According to LDA, TiTaSiGe (Pmmm, No. 47) (+0.75% biaxial strain in the (001) plane) has a mean density of states in a window of roughly ±0.2 eV centred on E_F of 0.484 states/eV per atom. At the HSEsol level, CaFe₂S₄ (I4₁/amd, No. 141) (at 6 GPa) shows a largest on-site spin moment of 1.214 μ_B. According to GGA-PBEsol, HfTi₃Si₄ (Pmmm, No. 47) has an average volume per atom of 14.9 Å^3/atom. At the MACE-MPA-0 (machine-learned potential) level, InAuO (Cmme, No. 67) (-1.5% biaxial strain in the (001) plane) shows a strain energy E_s of 1.301 meV atom⁻¹ and an average of the two in-plane principal stresses (tension taken as positive) of -0.649 GPa. At the rSCAN level, Ge9Si7 (Pm) (remark: doubtful: it includes the strain energy of another functional's geometry) shows a formation energy from the elements of 0.02 eV/atom. At the MACE-MPA-0 (machine-learned potential) level, AuAg₂Sn₃ (Fmm2, No. 42) (remark: without LO-TO splitting) shows a highest Γ-point phonon frequency of 150 cm⁻¹. According to HSE, c-boron nitride (-2.4% uniaxial strain along [110]) has a theoretical electronic band gap of 5.70 eV. In experiments on unstrained BN (zincblende, F-43m), the band gap is 6.4 eV (300 K). At the GGA-PBE level, zinc metasilicate (C2/m, No. 12) (+1% uniaxial strain along [010]) shows an a-axis length of 12.25 Å, a length of lattice vector b of 2.884 Å, a lattice parameter c of 5.824 Å, a crystallographic density D_x of 4.747 g cm⁻³, a mean nearest-neighbour (NN) spacing of 1.775 Å and a shortest bond length from Zn to its first coordination sphere of 1.924 Å. In experiments on unstrained ZnSiO3 (amorphous), the density is 3.86 g/cm³ (glass). At the r²SCAN level, WMo3O8 (Cmmm) shows a mean density of states in a window of roughly ±0.4 eV centred on E_F of 0.297 states/eV per atom. At the PBE+D3(BJ) level, CuAu-ordered InGaSb₂ (P4̄m2, No. 115) (-0.5% biaxial strain in the (001) plane) (remark: without LO-TO splitting) shows a highest Γ-point phonon frequency of 203 cm⁻¹. At the LDA level, MnPdNi6 (P4/mmm) shows a mean density of states in a window of roughly ±0.2 eV centred on E_F of 1.629 states/eV per atom, a spin polarisation in the vicinity of the Fermi level of -30.83 % and a largest on-site spin moment of 2.953 μ_B. At the GGA-PBEsol level, ZrZn3 (Pm-3m) shows an elastic constant C44 of 78.88 GPa, a ν_VRH of 0.295, a longitudinal sound velocity v_l (polycrystalline) of 4.907 km s⁻¹, a shear sound speed (polycrystalline) of 2.646 km s⁻¹ and a θ_D^el of 348.3 K. At the rSCAN level, t-hafnium dioxide shows an average volume per atom of 10.9 Å^3/atom. In experiments on HfO2 (P21/c), the volume is 11.53 Å³/atom (diffraction). At the r²SCAN level, WSiC₂ (P3m1, No. 156) (remark: doubtful: the average over energy may be far from the value at the Fermi level itself, and can even change the other way) shows a mean density of states in a window of roughly ±0.2 eV centred on E_F of 0.334 states/eV per atom. According to GGA-PBE, manganese diselenide (Pa3̄, No. 205) (spins alternating (111) planes) has a crystallographic density D_x of 6.783 g cm⁻³ and a mean nearest-neighbour (NN) spacing of 2.452 Å. At the PET-OMat-S (machine-learned potential) level, Heusler TaRu₂Al shows a longitudinal sound velocity v_l (polycrystalline) of 5.853 km s⁻¹, a shear sound speed (polycrystalline) of 3.248 km s⁻¹ and a θ_D^el of 438.9 K. At the LDA level, ZrTa₄C₅ (C2/m, No. 12) shows a mean density of states in a window of roughly ±0.2 eV centred on E_F of 0.289 states/eV per atom. According to MACE-MPA-0 (machine-learned potential), ZrTiSe₄ (P4̄m2, No. 115) has an average volume per atom of 22.7 Å^3/atom. In the lab, ZrTiSe4 (P2/m) shows a volume of 23.13 Å³/atom (diffraction). According to LDA, NiZn (P6̄m2, No. 187) has a formation energy from the elements of -0.18 eV/atom. At the GGA-PBEsol level, MgIr₂O₄ (Fd3̄m, No. 227) (+3% biaxial strain in the (001) plane, other dimensions held) shows a theoretical electronic band gap of 0.81 eV. At the rev-vdW-DF2 level, Ge₄SSeTe₂ (Pm, No. 6) shows an electron effective mass of 0.18 m_e. At the GGA-PBE level, LaGdCuO4 (I4mm) shows an a-axis length of 3.963 Å, a lattice parameter c of 12.32 Å, a crystallographic density D_x of 7.270 g cm⁻³, a mean nearest-neighbour (NN) spacing of 2.173 Å, a shortest bond length from Cu to its first coordination sphere of 1.982 Å and a longest Cu–neighbour distance in the first coordination sphere of 1.982 Å. According to MACE-MPA-0 (machine-learned potential), Al₂PAs (Cm, No. 8) (at 3 GPa) has an average volume per atom of 21.3 Å^3/atom. At the GGA-PBE level, ZrCu₂Hg (Fm3̄m, No. 225) shows an average volume per atom of 16.5 Å^3/atom.